compound	space group	system	method	volume [Å^3/atom]	experimental value
BGaP2	P-4m2	-	PET-MAD-S 1.6 (machine-learned potential)	15.6	-
CaF2	Fm-3m	biaxially strained by -0.5% in the (001) plane	DFT (PBE)	13.9	unstrained CaF2 (Fm-3m): volume 13.50 Å³/atom (100 K, diffraction)